Simulation summary

crystal & space group & case & expt. & theory & remark & result \\
\hline
cubic strontium hafnate & Pm$\bar{3}$m & at 5 GPa & - & GGA-PBE & doubtful & lowest optical-branch frequency at the BZ center (negative for an imaginary mode) -31.26 1/cm \\
La$_{2}$MgIn$_{9}$ & P$\bar{3}$m1 & +3% biaxial strain in the (0001) plane & - & PET-OMat-S (machine-learned potential) & - & volume 27.8 Å³/atom \\
WSSe & P-3m1 & - & - & PBE+D3(BJ) & - & volume 18.6 Å³/atom \\
Al$_{2}$TaVO$_{8}$ & P2 & - & - & r²SCAN & - & volume 9.6 Å³/atom \\
Pb$_{2}$ZrHfO$_{6}$ & P4/mmm & - & - & SevenNet-0 (machine-learned potential) & without LO-TO splitting & highest-frequency Γ mode without LO–TO splitting 785 1/cm \\
CoPdMn & I4mm & - & - & MACE-MPA-0 (machine-learned potential) & not the ground state; doubtful: it relaxed to a cell whose proportions differ from the given one's by over 8% & lowest optical-branch frequency at the BZ center (negative for an imaginary mode) 121.6 1/cm \\
Sb$_{2}$OSe$_{2}$ & P4/nmm & - & - & PBE+D3(BJ) & - & mass density 6.379 g/cm^3; ⟨d$_{NN}$⟩ 2.509 angstrom; cell length a 3.937 angstrom; unit-cell parameter c 14.02 angstrom; d$_{avg}$ (Sb site to first-shell neighbours) 2.558 angstrom \\
Zr$_{2}$VW$_{3}$ & Cmmm & on the lattice of Ta2VW3 & - & r²SCAN & - & computed bandgap 0.00 eV \\
ordered ZnTe$_{0.5}$Se$_{0.5}$ & P$\bar{6}$m2 & - & - & SevenNet-l3i5 (machine-learned potential) & - & heat of formation -0.37 eV per atom \\
ordered Ge$_{0.2}$Si$_{0.8}$ & C2/m & - & - & LDA & - & hole effective mass (harmonic mean over directions) 0.191 m_e \\
TaNb$_{2}$VO$_{10}$ & Pm & +0.75% uniaxial strain along [100] & - & r2SCAN+D3(BJ) & - & total energy per atom referenced to zero strain 0.322 meV per atom; uniaxial stress (+ tensile, − compressive) 1.209 GPa \\
Hf$_{3}$ZrC$_{3}$N & Pmmm & - & - & revPBE & - & density of states within about 0.2 eV of the Fermi energy 0.178 states/eV per atom \\
GaAlO$_{3}$ & R$\bar{3}$ & -1% uniaxial strain along [11-20] & GaAlO3 (alloy, R-3c): band gap 6.45 eV (film, XPS energy-loss onset) & PBE+D3 & - & computed minimum direct energy gap 3.996 eV \\
calcium titanate (CaTiO$_{3}$) & R3m & - & - & GGA-PBEsol & - & hole effective mass (harmonic mean over directions) 1.228 m_e \\
RhPd & P4/mmm & -1.2% uniaxial strain along [110] & - & MACE-MPA-0 (machine-learned potential) & - & total energy per atom referenced to zero strain 0.870 meV per atom; uniaxial stress (+ tensile, − compressive) -1.561 GPa \\
Al$_{2}$AsBi & P3m1 & - & - & PET-OMat-S (machine-learned potential) & - & volume 28.3 Å³/atom \\
Co$_{6}$MnO$_{8}$ & R$\bar{3}$m & - & - & GGA-PBEsol & - & net spin moment 0.19 μB per atom \\
zinc-blende boron phosphide & F$\bar{4}$3m & - & shear modulus 157 GPa (polycrystal, derived from nanoindentation modulus and X-ray bulk modulus), Young's modulus 362 GPa (polycrystal, nanoindentation), C11 354 GPa (single crystal, picosecond interferometry at room temperature), C12 100 GPa (293 K), C44 160 GPa (293 K), Poisson's ratio 0.19 & GFN1-xTB (tight binding) & - & Hill-averaged shear modulus G$_{H}$ 135.0 GPa; modulus of elasticity (Hill average) 317.3 GPa; C11 304.5 GPa; C12 92.05 GPa; C44 158.4 GPa; ν (Hill average) 0.175 \\
Sr$_{2}$HfPbO$_{6}$ & C2/m & - & - & GGA-PBE & doubtful: it includes the strain energy of another functional's geometry & heat of formation -2.50 eV per atom \\
Ta$_{3}$Ti$_{2}$C$_{5}$ & C2/m & - & - & GGA-PBEsol & - & volume 10.5 Å³/atom \\
Hg$_{2}$PbP$_{2}$ & Cmcm & - & - & PET-OMAD-S (machine-learned potential) & - & heat of formation 0.08 eV per atom \\
Tl$_{2}$CdSnTe$_{4}$ & I$\bar{4}$2m & - & - & PBE0@PBE & - & computed minimum direct energy gap 1.664 eV \\
beta-mercury sulfide & F$\bar{4}$3m & - & formation enthalpy -53.6 kJ/mol (black, cubic) & r2SCAN+rVV10 & - & heat of formation -0.23 eV per atom \\
AgY$_{2}$Ge$_{2}$ & P4/mbm & - & - & GGA-PBE & - & volume 21.9 Å³/atom \\
cubic perovskite lead hafnate & - & at 8 GPa & PbHfO3 (Pbam) at ambient pressure: volume 14.10 Å³/atom (100 K, diffraction) & r²SCAN & - & volume 13.3 Å³/atom \\
ScCu$_{2}$InO$_{4}$ & P2/m & -1% biaxial strain in the (001) plane & - & GGA-PBE & - & electron effective mass 0.63 m_e \\
CuGaI$_{4}$ & I$\bar{4}$ & - & volume 35.91 Å³/atom (diffraction) & PET-OMAD-S (machine-learned potential) & - & volume 35.2 Å³/atom \\
MoReS$_{3}$Se & P3m1 & +3.6% biaxial strain in the (0001) plane, other dimensions held & - & PBE+D3(BJ) & - & net spin moment 0.05 μB per atom \\
CuInTe2 & P3m1 & - & CuInTe2 (I-42d): volume 29.33 Å³/atom (diffraction) & PET-MAD-S 1.6 (machine-learned potential) & - & volume 30.2 Å³/atom \\
Ga$_{7}$PAs$_{6}$ & R3m & -3.6% biaxial strain in the (0001) plane, other dimensions held & - & PET-MAD-S 1.6 (machine-learned potential) & - & total energy per atom referenced to zero strain 33.02 meV per atom; mean in-plane stress σ$_{∥}$ (positive = tensile) -7.111 GPa \\
magnesium sulfide (MgS) & Fm$\bar{3}$m & on the lattice of MgSe & - & AM05 & doubtful & hole effective mass (harmonic mean over directions) 0.464 m_e \\
NbSnTe$_{4}$ & P3m1 & +1.5% biaxial strain in the (0001) plane & - & r2SCAN+rVV10 & - & density of states within about 0.2 eV of the Fermi energy 0.750 states/eV per atom \\